How well do first-principles methods describe 6H-BaTiO3?

### Density
| source | value | notes |
|---|---|---|
| HSE06 hybrid DFT | 5.92 g/cm³ | calculated |
| r2SCAN+rVV10 | 5.92 g/cm³ | calculated |
| DFT (PBE) | 5.718 g/cm³ | calculated |
| r2SCANh | 5.91 g/cm³ | calculated |
| r2SCAN meta-GGA | 5.86 g/cm³ | calculated |
| DFT (PBEsol) | 5.97 g/cm³ | calculated |
| lab | 5.806 g/cm³ | hexagonal |

### Volume
| source | value | notes |
|---|---|---|
| r2SCANh | 13.11 Å³/atom | calculated |
| r2SCAN meta-GGA | 13.21 Å³/atom | calculated |
| SevenNet-0+D3(BJ) (machine-learned potential) | 13.33 Å³/atom | calculated |
| MACE-MPA-0 (machine-learned potential) | 13.62 Å³/atom | calculated |
| optB88-vdW | 13.55 Å³/atom | calculated |
| PET-MAD-S 1.6 (machine-learned potential) | 13.18 Å³/atom | calculated |
| DFT (PBEsol) | 12.95 Å³/atom | calculated |
| HSE06 hybrid DFT | 13.08 Å³/atom | calculated |
| PET-OMat-S (machine-learned potential) | 13.61 Å³/atom | calculated |
| DFT (PBE) | 13.54 Å³/atom | calculated |
| rigid-ion Morse (force field) | 13.31 Å³/atom | calculated |
| PET-OMAD-S (machine-learned potential) | 13 Å³/atom | calculated |
| r2SCAN+rVV10 | 13.09 Å³/atom | calculated |
| lab | 13.21 Å³/atom | 296 K, diffraction |

### Lattice constant c
| source | value | notes |
|---|---|---|
| DFT (PBEsol) | 13.88 Å | calculated |
| DFT (PBE) | 14.05 Å | calculated |
| r2SCAN meta-GGA | 13.95 Å | calculated |
| lab | 14.05 Å | hexagonal |
| lab | 13.967 Å | hexagonal |
| lab | 13.97 Å | 6-layer polytype, powder X-ray diffraction |
| lab | 13.965 Å | 6-layer polytype |

### Lattice constant a
| source | value | notes |
|---|---|---|
| DFT (PBEsol) | 5.687 Å | calculated |
| DFT (PBE) | 5.763 Å | calculated |
| r2SCAN meta-GGA | 5.727 Å | calculated |
| lab | 5.73 Å | hexagonal |
| lab | 5.725 Å | hexagonal |